Simulation summary

We ran PET-OMat-S (machine-learned potential) on ordered Mg$_{0.5}$Zn$_{0.5}$O (space group P4/nmm, no. 129) (2 + 2 superlattice) and found that its average volume per atom is 9.9 Å^3/atom.
We ran HSE06 hybrid DFT on Ge$_2$SnPbC$_2$ (space group Pmm2, no. 25) (2 + 2 superlattice) (remark: doubtful: the cells may differ in a second way, such as a distortion that only some of them made, so their differences needn't come from the stated change) and found that its average volume per atom is 20.0 Å^3/atom.
We ran r2SCAN meta-GGA on ordered NbSn$_{0.5}$Si$_{0.5}$As (space group P2$_1$/m, no. 11) (2 + 2 superlattice) and found that its mean interatomic distance between tin and its 8 nearest neighbouring atoms is 2.771 angstrom and its mean interatomic distance between silicon and its 8 nearest neighbouring atoms is 2.647 angstrom.
When Cs2MoI6 (space group P-3m1) is calculated with PET-OMat-S (machine-learned potential), the ΔH$_f$ is -0.93 eV atom⁻¹.
When LaGaTe$_2$ (space group Pmn2$_1$, no. 31) is calculated with MS-PBEl, the lowest photon energy hν with α ≥ 10 μm⁻¹ is 1.660 eV, the optical reflectance for 589 nm light is 47.86 %, the optical constant k at λ = 589 nm is 1.658, the RI at 193 nm is 0.912 and the optical constant k at λ = 193 nm is 2.197.
We ran r2SCAN meta-GGA on Cs$_2$AuCuTe$_2$ (space group C2/m, no. 12) and found that its CBM effective mass is 0.35 m_e.
We ran DFT (PBEsol) on LiCuSiS3 (space group P1) (2 + 2 superlattice) and found that its mass density is 2.995 g cm⁻³, its average nearest-neighbor distance is 2.187 angstrom, its a-axis length is 6.356 angstrom, its b-axis lattice constant is 6.469 angstrom, its c-axis length is 12.38 angstrom and its mean interatomic distance between copper and its 4 nearest neighbouring atoms is 2.297 angstrom.
We ran r2SCAN meta-GGA on In$_2$S (space group Cmcm, no. 63) and found that its average volume per atom is 24.8 Å^3/atom.
We ran DFT (PBEsol) on ordered KZr$_{0.5}$Ti$_{0.5}$O$_3$ (space group Cm, no. 8) (1 + 1 superlattice) and found that its CBM effective mass is 1.40 m_e.
We ran r2SCAN meta-GGA on ZnRuPt$_3$ (space group P2/c, no. 13) (2 + 2 superlattice) and found that its mean interatomic distance between zinc and its 12 nearest neighbouring atoms is 2.732 angstrom and its mean interatomic distance between ruthenium and its 12 nearest neighbouring atoms is 2.710 angstrom.
When 3R-NbS2 (space group R3m) is calculated with rev-vdW-DF2, the bulk elastic modulus is 54 GPa. In the lab, NbS2 (R3m) shows a bulk modulus of 57 GPa (3-layer polytype, powder X-ray diffraction in a diamond anvil cell to 14 GPa).
When TiBr$_2$I$_2$ (space group Cmmm, no. 65) is calculated with rev-vdW-DF2, the ΔH$_f$ is -1.24 eV atom⁻¹.